InAuNi (space group P3m1); LAK; mean density of states in a window of roughly ±0.2 eV centred on E$_F$ 0.474 states/eV per atom
MoS2, sheet; WC; orientationally averaged effective hole mass (harmonic average) 0.566 mₑ
ordered Si$_{0.25}$Ge$_{0.75}$O$_2$ (space group C2), under uniaxial strain of +2% in the [100] direction; GGA-PBEsol; orientationally averaged effective hole mass (harmonic average) 2.838 mₑ; elastic strain energy 0.644 meV atom⁻¹; uniaxial normal stress (compression negative) 0.734 GPa
ordered Si$_{0.5}$Ge$_{0.5}$ (space group P6$_3$/mmc); r²SCAN; B$_0$ 81 GPa
ilmenite-type SnMgO$_3$ (space group R$\bar{3}$); GGA-PBEsol; lattice constant a 5.279 angstrom; cell length c 14.10 angstrom; calculated density 5.593 g/cm^3; nearest-neighbor distance averaged over all atoms 2.045 angstrom; minimum distance from O to its nearest neighbors 2.041 angstrom; longest O–neighbour distance in the first coordination sphere 2.189 angstrom; vs measured: a = 5.25, c = 14.09 Å (ilmenite, X-ray diffraction)
Sn$_2$CuAg$_5$ (space group Pm); GGA-PBEsol; V/N 17.5 A^3/atom
NiVSi (space group F$\bar{4}$3m), sheared by +2.25% between the [001] and [110] axes; GGA-PBEsol; mean density of states in a window of roughly ±0.2 eV centred on E$_F$ 1.322 states/eV per atom; Fermi velocity averaged over the Fermi surface 1.447 10⁵ m/s; spin polarisation near the Fermi level 77.55 %; maximum local spin moment 0.742 μB; elastic strain energy 1.929 meV atom⁻¹; shear stress τ 2.082 GPa
AlNi$_2$VO$_6$ (space group R3); MACE-MPA-0 (machine-learned potential); V/N 9.7 A^3/atom
SnO$_2$ (space group P4$_2$/nmc), with the lattice vectors of ZrO$_2$; GGA-PBE; arithmetic mean of the Voigt and Reuss shear moduli 35.19 GPa; modulus of elasticity (Hill average) 99.16 GPa; elastic modulus C$_{11}$ 271.0 GPa; elastic modulus C$_{12}$ 235.3 GPa; elastic modulus C$_{13}$ 89.62 GPa; vs measured: unstrained SnO2 (P42/mnm): shear modulus = 101 GPa (single crystal, Voigt-Reuss-Hill average of ultrasonic elastic constants), Young's modulus = 262 GPa (single crystal, Voigt-Reuss-Hill average of ultrasonic elastic constants)
FeVSi (space group F$\bar{4}$3m); PET-OMat-S (machine-learned potential) (remark: without LO-TO splitting); highest optical phonon frequency at Γ 333 cm-1
layered double perovskite Co$_2$LaBaO$_6$, sheared by +1.5% between the [001] and [110] axes; GGA-PBE; mean density of states in a window of roughly ±0.2 eV centred on E$_F$ 0.823 states/eV per atom; spin polarisation near the Fermi level -75.70 %; maximum local spin moment 1.713 μB; elastic strain energy 0.809 meV atom⁻¹; shear stress τ 1.480 GPa
Al$_2$GaCaAs (space group P3m1), under uniaxial strain of -1% in the [0001] direction; PET-OMAD-S (machine-learned potential); V/N 21.2 A^3/atom